{"formula": "hexagonal NbTaRuC", "sg": "#187", "xc": "SCAN+rVV10", "mean atomic volume [Å³/atom]": 14}
{"formula": "FrNa2AsSe4", "sg": "I-42m", "xc": "PET-MAD-S 1.6 (machine-learned potential)", "frequency of the lowest Γ-point optical mode (negative values denote imaginary frequencies) [cm^-1]": 28.69}
{"formula": "Zr2ZnIn", "sg": "Pmmm", "xc": "HSE", "incompressibility [GPa]": 102}
{"formula": "trigonal silver hexafluorotitanate (Ag2TiF6)", "sg": "#162", "xc": "r²SCAN", "lattice parameter a [Å]": 5.502, "length of lattice vector c [Å]": 4.953, "theoretical density [g/cc]": 4.829, "mean nearest-neighbour distance [Å]": 2.002}
{"formula": "tetragonal Hf2NbC2N", "sg": "#107", "xc": "HSE", "theoretical bandgap energy [eV]": 0.0}
{"formula": "tetragonal MgYZn2Al", "sg": "#119", "case": "using the MgYZn2In cell parameters", "xc": "GGA-PBEsol", "remark": "without LO-TO splitting", "top zone-centre optical mode [cm^-1]": 277}
{"formula": "FrCsKLaI6", "sg": "F-43m", "xc": "SG4", "theoretical bandgap energy [eV]": 3.5}
{"formula": "tetragonal Zr2Ru3In", "sg": "#123", "xc": "GGA-PBEsol", "near-Fermi-level density of states (DOS, window half-width ≈ 0.2 eV) [states/eV per atom]": 0.396, "Voigt–Reuss–Hill shear modulus [GPa]": 88.08, "Hill-averaged Young's modulus [GPa]": 229.5, "C11 [GPa]": 337.4, "C12 [GPa]": 128.9, "C13 [GPa]": 122.7}
{"formula": "tetragonal K2MnI5Br", "sg": "#107", "xc": "GGA-PBEsol", "remark": "without LO-TO splitting", "top zone-centre optical mode [cm^-1]": 246}
{"formula": "orthorhombic silver gallium selenide (AgGaSe2)", "sg": "#31", "xc": "GGA-PBEsol", "theoretical bandgap energy [eV]": 0.0, "expt.": "AgGaSe2 (I-42d): band gap = 1.8 eV"}
{"formula": "Ba3Ga3Ge2SbO14", "sg": "P321", "xc": "TPSS", "remark": "doubtful: it includes the strain energy of another functional's geometry", "formation energy from the elements [eV per atom]": -2.2}
{"formula": "rhombohedral In2Al5As7", "sg": "#160", "xc": "GGA-PBEsol", "remark": "doubtful", "static k value": 13}
{"formula": "orthorhombic Ca4Ir2Pt2C3N", "sg": "#69", "case": "using the Sr4Ir2Pt2C3N cell parameters", "xc": "LAK", "near-Fermi-level density of states (DOS, window half-width ≈ 0.4 eV) [states/eV per atom]": 0.334}
{"formula": "MgCdO2", "sg": "I-42d", "xc": "GGA-PBEsol", "theoretical direct gap E_g,dir [eV]": 1.149}
{"formula": "Ti4MoWAl6", "sg": "C2/m", "xc": "r²SCAN", "theoretical bandgap energy [eV]": 0.0}
{"formula": "CdZn3O4", "sg": "P-4m2", "case": "+1% uniaxial strain along [001], other dimensions held", "xc": "r²SCAN", "strain energy [meV atom⁻¹]": 0.656, "uniaxial tensile stress (negative in compression) [GPa]": 1.637}
{"formula": "face-centered tetragonal indium", "xc": "r²SCAN+SOC", "basal-plane resistivity scaling figure of merit (ρ_0λ) [10⁻¹⁶ Ω m²]": 7.625, "ρ_0λ along c [10⁻¹⁶ Ω m²]": 7.296}
{"formula": "hexagonal TaAu3", "sg": "#187", "xc": "DFT-LDA", "near-Fermi-level density of states (DOS, window half-width ≈ 0.2 eV) [states/eV per atom]": 0.459, "avg. Fermi velocity v_F [10⁵ m/s]": 5.967}
{"formula": "orthorhombic molybdenum diphosphide (MoP2)", "sg": "#36", "xc": "DFT-LDA", "frequency of the lowest Γ-point optical mode (negative values denote imaginary frequencies) [cm^-1]": 221.5}
{"formula": "ZrTiGe2O8", "sg": "Immm", "xc": "TASK", "theoretical bandgap energy [eV]": 2.4}
{"formula": "orthorhombic KGaSe3", "sg": "#36", "xc": "r²SCAN", "theoretical density [g/cc]": 4.180, "mean nearest-neighbour distance [Å]": 2.635, "lattice parameter a [Å]": 8.186, "cell parameter along the b axis [Å]": 9.896, "length of lattice vector c [Å]": 6.781, "average distance d_avg from Ga to the 2 nearest atoms [Å]": 2.498}
{"formula": "tetragonal magnesium acetylide (MgC2)", "sg": "#136", "case": "(110) biaxial strain, ε = -0.8%", "xc": "GGA-PBEsol", "theoretical direct gap E_g,dir [eV]": 2.673}
{"formula": "Cr2Mn", "sg": "Cmcm", "case": "+1.6% biaxial strain in the (010) plane", "xc": "CHGNet 0.3.0 (machine-learned potential)", "mean atomic volume [Å³/atom]": 12}
{"formula": "LaN", "sg": "P63/mmc", "xc": "optB88-vdW", "mean atomic volume [Å³/atom]": 18, "expt.": "LaN (Fm-3m): volume = 18.62 Å³/atom (diffraction)"}